Calculated properties

gahnite (ZnAl2O4); r²SCAN+D4; energy of formation -2.94 eV/atom; vs measured: formation enthalpy -2071 kJ/mol (298 K)
cubic UO2; GGA-PBEsol; volume 12.8 Å³/atom; vs measured: volume 13.63 Å³/atom (diffraction)